Computed values

According to LDA, CuCrS2 (P-3m1, No. 164) has a maximum site-projected spin moment of 2.962 μ_B. Experiment gives CuCrS2 (R3m) an ordered moment of 2.37 μB (for Cr, by neutron diffraction). According to PBEsol, α-CdIn2Se4 (-2.4% strain applied along the [100] axis) (remark: doubtful) has a static relative permittivity of 12.